ScMnFe2C [P4/mmm]
functional: DFT-PBEsol
volume per atom: 11 Å³/atom

HfZr2PtAu2Al3 [Amm2, orthorhombic]
functional: DFT-PBEsol
volume per atom: 18 Å³/atom

Sc4In3Ge [Pmm2, orthorhombic]
functional: MACE-MPA-0 (machine-learned potential)
volume per atom: 23 Å³/atom

La5OsSe4 [I4/m, tetragonal]
functional: DFT-PBEsol
volume per atom: 27 Å³/atom

BaAg2SnSe4 [P-42c, tetragonal]
functional: DFT (r2SCAN)
volume per atom: 28 Å³/atom
observed: BaAg2SnSe4 (I222): volume 27.81 Å³/atom (298 K, diffraction)

Hg2MgSTe2 [I-4m2], +1% biaxial strain in the (110) plane
functional: DFT (r2SCAN)
volume per atom: 32 Å³/atom

lead niobate [Pmma, orthorhombic]
functional: DFT (r2SCAN)
volume per atom: 14 Å³/atom
observed: PbNb2O6 (R3m): volume 13.62 Å³/atom (diffraction)

FeIr3 [Pm-3m, cubic], +2.25% strain applied along the [110] axis
functional: DFT-PBEsol
volume per atom: 14 Å³/atom

Pb4SnSe2Te3 [Imm2], +3% biaxial strain in the (010) plane
functional: DFT-PBEsol
volume per atom: 33 Å³/atom

FeIr2Co [Pmmn], -1% biaxial strain in the (001) plane
functional: DFT-PBEsol
volume per atom: 12 Å³/atom

Zn3InAlSe6 [R3, rhombohedral], +1.5% (0001) biaxial strain
functional: MACE-MPA-0 (machine-learned potential)
volume per atom: 26 Å³/atom

Li2CrCl4 [C2/m, monoclinic]
functional: DFT-PBEsol
volume per atom: 19 Å³/atom
observed: Li2CrCl4 (C2/c): volume 20.39 Å³/atom (diffraction)

Zn3S2Se [P63mc, hexagonal], at a pressure of 6 GPa
functional: SevenNet-l3i5 (machine-learned potential)
volume per atom: 20 Å³/atom

CuPN2 [I-42d], -0.8% biaxial strain in the (100) plane
functional: DFT (r2SCAN)
volume per atom: 9 Å³/atom

TiTaCo5Pt [Pmm2, orthorhombic]
functional: HSEsol
volume per atom: 12 Å³/atom

ordered In0.75Al0.25Sb0.375As0.625 [R3m, rhombohedral]
functional: DFT (r2SCAN)
volume per atom: 30 Å³/atom

FeCo3Pd [P-1]
functional: MACE-MPA-0 (machine-learned potential)
volume per atom: 12 Å³/atom

TiNbSn2As2 [P4mm, tetragonal], +4.5% (001) biaxial strain
functional: hybrid DFT (HSE06)
volume per atom: 21 Å³/atom

Ta11Mo [Immm, orthorhombic]
functional: HSE12s
volume per atom: 18 Å³/atom

YGaO3 [P4mm]
functional: rev-vdW-DF2
volume per atom: 13 Å³/atom

HfV2SiC4 [P3m1, trigonal], at a pressure of 4 GPa
functional: DFT (r2SCAN)
volume per atom: 12 Å³/atom

GaB3N2P2 [Pm, monoclinic]
functional: DFT-PBEsol
volume per atom: 12 Å³/atom

SnGeSTe [Pm], +3% uniaxial strain along [010]
functional: rev-vdW-DF2
volume per atom: 27 Å³/atom

Ir3Se2Te4 [C2/m], -1.5% uniaxial strain along [100]
functional: DFT-PBEsol
volume per atom: 22 Å³/atom

Hf2Sn3S2Se8 [P3m1, trigonal], +1.5% (0001) biaxial strain
functional: r²SCAN+D3(BJ)
volume per atom: 26 Å³/atom

copper monoxide [P42/mmc, tetragonal], +1.5% (110) biaxial strain
functional: optB86b-vdW
volume per atom: 11 Å³/atom
observed: unstrained CuO (C2/c): volume 10.13 Å³/atom (diffraction)

MoCr4In [F-43m, cubic]
functional: DFT (LDA)
volume per atom: 13 Å³/atom

C4H6I2N2Zn [Cmcm, orthorhombic], at a pressure of 0.5 GPa
functional: rVV10
volume per atom: 16 Å³/atom
observed: C4H6I2N2Zn (Cmcm) at ambient pressure: volume 17.37 Å³/atom (220 K, diffraction)

LaYCu2O4 [P-3m1, trigonal]
functional: SevenNet-l3i5 (machine-learned potential)
volume per atom: 17 Å³/atom

C2Cl4N3P [Cmcm], +0.75% biaxial strain in the (010) plane
functional: PET-OMat-S+D3(BJ) (machine-learned potential)
volume per atom: 20 Å³/atom

potassium azide [R-3m, rhombohedral]
functional: DFT-PBEsol
volume per atom: 20 Å³/atom
observed: KN3 (I4/mcm): volume 16.62 Å³/atom (diffraction)

NbWCr4 [Pmma]
functional: PET-OMat-S (machine-learned potential)
volume per atom: 14 Å³/atom